Calculated properties

Formula, Space group, System, measured, Theory, Volume per atom [A^3/atom]
15R-SiC, R3m, at 5 GPa, SiC (P3m1) at ambient pressure: volume = 10.34 Å³/atom (diffraction), GFN1-xTB (tight binding), 11.0
Y4AsN3, Pm-3m, -, -, optB86b-vdW, 17.2
Al4As3Bi, P-43m, -, -, GAM, 26.5
SrBeSbH, P3m1, uniaxial strain ∥ [0001]: -3%, -, r2SCAN, 18.8